First-principles data

With r2SCAN, we obtain for AgBiS2 [Pnma] an incompressibility of 40 GPa.

Calculations on Fe3Sn2S2 [No. 166] with r2SCAN yield a density ρ of 6.54 g/cm^3, a decomposition energy (negative if stable) of 111 meV atom⁻¹, a cohesive energy Ec of 3.98 eV/atom and a density of states at the Fermi level of 0.45 per eV per atom.

Calculations on CaB2 [P6/mmm] with PBEsol with the coupling to phonons yield an electronic specific heat coefficient γ of 4.07 mJ/(mol K²).

With r2SCAN+rVV10, we obtain for MgSb2S4 [R-3m] an elastic shear modulus of 23 GPa and a Young's modulus E of 59 GPa.

With r2SCAN+rVV10, we obtain for the (131) face of NaBeB4 [No. 63] a surface energy γ of 1.06 J/m^2.

With r2SCAN with the gap of HSE06, with independent particles, we obtain for NaLiYScSeS3 [No. 166] an extinction coefficient k of the film at 193 nm of 1.17 and an index of refraction of the film at 193 nm of 2.24.

With r2SCAN+U, we obtain for Cu5ZnPt2O8 [No. 65] a magnetization M of 0.00 μ_B/atom.

With r2SCAN, we obtain for ScZr4C4O [No. 87] (spin-orbit: if heavy) a ρph(300 K) along the best-conducting direction (r2SCAN, SOC-corrected where applicable) of 14.50 μΩ cm, a ratio of worst-direction to best-direction resistivity in r2SCAN, after any SOC correction of 1.43, a ρph(77 K) from Ziman's formula (r2SCAN, with any SOC correction) of 0.99 μΩ cm, a phonon-limited (1/ρ)(dρ/dT) at T = 300 K of 0.506 % per K, an electron Drude lifetime τD at T = 300 K from r2SCAN, with spin–orbit correction if any of 17.0 fs and a plasma frequency (r2SCAN, with any SOC correction) of 3.99 eV.

Calculations on BaSrPb [No. 62] with r2SCAN yield a density ρ of 5.64 g/cm^3, a decomposition energy (negative if stable) of -21 meV atom⁻¹ and a cohesive energy Ec of 2.97 eV/atom.

With HSE06, we obtain for IrP3O9 [Cc] a V/N of 12.3 A^3/atom.

Calculations on NaC4 [No. 71] with optB86b-vdW yield a density ρ of 1.54 g/cm^3, a decomposition energy (negative if stable) of 33 meV atom⁻¹ and a density of states at the Fermi level of 0.20 per eV per atom.

With PBEsol, we obtain for the (10-1) face of Rh4Pd6CdSi5 [No. 6] a surface energy γ of 1.73 J/m^2.

Calculations on MgGa2O4 [P4122] with r2SCAN yield a density ρ of 5.35 g/cm^3, a decomposition energy (negative if stable) of -53 meV atom⁻¹ and a cohesive energy Ec of 5.07 eV/atom. Experimentally, MgGa2O4 (spinel, Fd-3m) has a density of 5.298 g/cm³ (X-ray density).

Calculations on Ca2(CO3)F2 [No. 60] with r2SCAN yield a V/N of 11.7 A^3/atom. Measurements on it find a volume of 11.82 Å³/atom (diffraction).

Calculations on the (121) face of perovskite GdTiO3 with r2SCAN yield a surface energy γ of 1.36 J/m^2.

Calculations on Y2NiBe2Si [Pmm2] with r2SCAN yield a magnetization M of 0.00 μ_B/atom.